Crystal; Space group; System; Theory; Remark; Result; experimental value
(110)-oriented Br1 I2 Na3 surface; I4/mmm, #139; 6.3 Å thick; DFT-PBEsol; -; E_vac − E_CBM 2.25 eV; -
Rh; R-3m; (0001) surface, 4.4 Å film; PBEsol+DMFT; -; "long-time d-shell moment in the paramagnet (maximum over sites) 0.219 Bohr magnetons; largest instantaneous d-shell magnetic moment 1.345 Bohr magnetons; effective mass enhancement 1.327"; -
La1 Na2 S2 Sb1 Te2; P2/m, #10; -; DFT (LDA); -; mh* (harmonic average over directions) 0.421 m0; -
anatase (TiO2); -; (101) slab, 14.0 Å thick; r2SCAN+D3(BJ)-ATM; -; VBM depth below vacuum 7.75 eV; ionisation energy = 8.07 eV ((101) face, photoelectron spectroscopy)
Ca2 Ir1 O6 Ru1; C2/m, #12; -; optB88-vdW; doubtful; formation energy referenced to the Cmcm phases of CaIrO3 and CaRuO3 0.744 meV per atom; -
(100)-oriented Cu1 Rh1 surface; I4_1/amd, #141; 11.1 Å thick; DFT (LDA); -; near-Fermi-level density of states (DOS, window half-width ≈ 0.2 eV) 1.326 states/eV per atom; -
stannite Cu2CdSnTe4; -; Fe_Cu defect, site fraction 1/8; DFT-r2SCAN; -; "a-axis lattice constant 6.266 Å; c-axis lattice parameter 12.40 Å; average distance from the dopant site to its 4 nearest neighbors 2.618 Å; change in cell volume per atom 0.644 %"; -
As1 Ga2 In2 P3; -; (11-20) film, thickness t ≈ 10 Å (ordered-cell indices); DFT-HSE06; -; VBM depth below vacuum 5.52 eV; -
C1 Hf4 N4 Zr1; I4mm, #107; As_N defect (site 1 of 4), site fraction 1/20; optB88-vdW; doubtful: it includes the strain energy of another functional's geometry; substitutional energy 5.66 eV; -
24R-SiC; -; -; mBJ; -; "calculated maximum gap around the Fermi energy 2.684 eV; calculated energy gap between occupied and unoccupied states 2.684 eV"; band gap = 2.73 eV (24-layer polytype, optical)
Ag1 Ca1 Cu1 Si2; -; (100) film, ca. 8 Å thick; HISS; -; near-Fermi-level density of states (DOS, window half-width ≈ 0.2 eV) 0.240 states/eV per atom; -
ZrTiGe; I4/mmm; (001) surface, 7.4 Å film; DFT-HSE06; -; near-Fermi-level density of states (DOS, window half-width ≈ 0.2 eV) 0.724 states/eV per atom; -